formula	symmetry	functional	remark	result	lab value
ilmenite TiFeO3	-	PBEsol	-	magnetic moment per atom 0.80 μ_B/atom	-
Ga2InN2As	P3m1	HSE06	-	DOS near EF (about ±0.2 eV) 0.087 states/eV per atom	-
GeInSbSe	P3m1	EV93	doubtful	average high-frequency dielectric constant 10.84; orientationally averaged refractive index in the long-wavelength limit 3.292	-
MgCd4Se5	R3m, No. 160	HSE06	-	unit cell dimension a 4.320 Å; unit-cell edge length c 52.84 Å; density ρ 5.069 g cm⁻³; avg. NN distance rNN 2.634 Å; minimum first-shell distance around Se 2.578 Å; longest Se–X distance (X = first-shell neighbor) 2.662 Å	-
W3Ta2Mo7	Immm, No. 71	PET-OMAD-S (machine-learned potential)	-	VRH shear modulus G 96.84 GPa; polycrystalline Young's modulus (Hill) 258.2 GPa; frequency of the highest optical mode at Γ in the computed cell 253.3 cm^-1; WMo3–WTa3 mixing energy (Fm-3m endmembers as reference) -78.22 meV atom⁻¹; polycrystalline Poisson's ratio ν (Hill average) 0.333; polycrystalline P-wave velocity 5.266 km s⁻¹	-
chalcopyrite copper aluminum disulfide	I-42d, No. 122	HSE06	-	cell volume per atom 18.7 Å³ per atom	volume = 18.38 Å³/atom (diffraction)
MoAl7	P2/m, No. 10	HSE06	-	DOS near EF (about ±0.2 eV) 0.386 states/eV per atom	-
MnCuAl	P4/nmm, No. 129	r2SCAN	without LO-TO splitting	highest Γ-point phonon frequency 359 cm^-1	-